DFT results

* tetragonal Cd5S4Te [I-4, no. 82]: r2SCAN mean atomic volume 27.1 Å^3/atom
* triclinic AsPO2F6 [P-1, no. 2]: rVV10 mean atomic volume 13.2 Å^3/atom
* lime (CaO), (110)-plane biaxial strain: -1%: LDA mean atomic volume 13.0 Å^3/atom; vs expt.: unstrained CaO (Fm-3m): volume = 13.92 Å³/atom (298 K, diffraction)
* monoclinic NbP2 [C2/m, no. 12], (001)-plane biaxial strain: +0.5%: SCAN+rVV10 mean atomic volume 16.0 Å^3/atom
* rhombohedral InGa4P3As2 [R3m, no. 160]: r2SCAN mean atomic volume 22.3 Å^3/atom
* rhombohedral Y2Pt3Si [R-3m, no. 166]: optB88-vdW mean atomic volume 18.3 Å^3/atom
* orthorhombic KRb3Cl4F4 [Amm2, no. 38]: PBEsol mean atomic volume 23.7 Å^3/atom
* monoclinic FeCo3Cu2 [P2/m, no. 10]: r2SCAN mean atomic volume 11.3 Å^3/atom